thorium oxide telluride (ThOTe) (P4/nmm, tetragonal) by BEEF-vdW (remark: it relaxed far from the starting structure) → calculated smallest direct band-gap energy E_g,dir 0.80 eV; vs measured: optical gap = 1.45 eV (at an unstated temperature, by optical absorption, on a single crystal)
Cu3CdTi4O12 (Im-3) by HSEsol → calculated smallest direct band-gap energy E_g,dir 3.28 eV
half-Heusler lithium zinc phosphide by LAK → calculated smallest direct band-gap energy E_g,dir 2.59 eV
SnSr2Se5 (P21212, orthorhombic), using the r2SCAN-rVV10 relaxed structure by G0W0@r2SCAN, plus r2SCAN's shift by spin-orbit coupling → calculated smallest direct band-gap energy E_g,dir 2.08 eV